Formula; Symmetry; Functional; RPA equilibrium volume [A^3/atom]; measured
Ir₇Ru₃Re₂; Amm2; the RPA on the volume (on r2SCAN's orbitals); 14.13; -
Ta₄CoK₃Si₂O₁₇; C2/m; the RPA on the volume (on r2SCAN's orbitals); 11.08; -
MnB₄; Pnnm; the RPA on the volume (on r2SCAN's orbitals); 7.30; MnB4 (C2/m): volume = 7.33 Å³/atom (diffraction)
Hf₂CdSrO₆; Cmcm; the RPA on the volume (on r2SCAN's orbitals); 12.93; -
UZnBa₂O₆; Fm3̄m; the RPA on the volume (on r2SCAN's orbitals); 14.84; -
Li6AlCl9; P-31m; the RPA on the volume (on r2SCAN's orbitals); 17.92; -
ZnFeCrO4; Imma; the RPA on the volume (on r2SCAN's orbitals); 10.61; -
Pd₇H₅; Immm; the RPA on the volume (on r2SCAN's orbitals); 9.61; -
Li2Si2O5·10H2O; C2; the RPA on the volume (on r2SCAN's orbitals); 7.87; -
Na₆P₄O₁₀·4H₂O; P1̄; the RPA on the volume (on PBEsol's orbitals); 11.31; -
Sr3O(OH)4; P-3m1; the RPA on the volume (on r2SCAN's orbitals); 13.80; -
Fe₄LiNa₃O₁₂; R3; the RPA on the volume (on r2SCAN's orbitals); 10.72; -